Calculated properties

Q: What does DFT-LDA give for the (100) surface of ZrO2 [P42/nmc] (3.6 Å film) (remark: doubtful: it includes the strain energy of another functional's geometry)?
A: The surface energy σ is 1.16 J/m2.
In experiments on ZrO2 (tetragonal, P42/nmc), the mean surface energy is 0.9 J/m² (powder, nanostructure, surface enthalpy, nanocrystalline, area from XRD crystallite size, oxide melt solution calorimetry).

Q: What does DFT (PBE) give for a 2D form of WTiTeSe3 (remark: doubtful)?
A: The work function Φ is 5.16 eV.

Task: estimate the DFT (PBE) result for a (11-20)-oriented surface of CdZnSSe [P3m1] (4.1 Å thin film).
Answer: theoretical VBM–CBM gap 2.50 eV
In the lab, Cd0.5Zn0.5S0.5Se0.5 (wurtzite, P63mc) shows a band gap of 2.43 eV (film, 300 K, optical transmission).

Task: estimate the DFT (PBEsol) result for iridium oxide [P42/mnm].
Answer: density of states within about 0.4 eV of the Fermi energy 0.491 states/eV per atom

Q: What does DFT (r2SCAN) give for a (0001)-oriented surface of hexagonal gadolinium oxide [P-3m1] (5.8 Å thin film)?
A: The largest atomic spin magnetic moment is 6.752 μ_B.

Task: estimate the PET-OMat-S (machine-learned potential) result for a 2D form of CdTiBr6.
Answer: formation energy -1.20 eV atom⁻¹

Q: What does PBE+D3(BJ) give for a 2D form of BiSbTe3 [C2/m] (2 monolayers)?
A: The theoretical smallest valence-to-conduction band gap at the same k-point is 0.474 eV.

Task: estimate the SevenNet-l3i5 (machine-learned potential) result for Au8Pb3Ge [P-4m2] (remark: doubtful: the cell and its end members may not have kept one structure).
Answer: mixing energy relative to Au2Pb and Au2Ge in the Fd-3m structure -7.158 meV/atom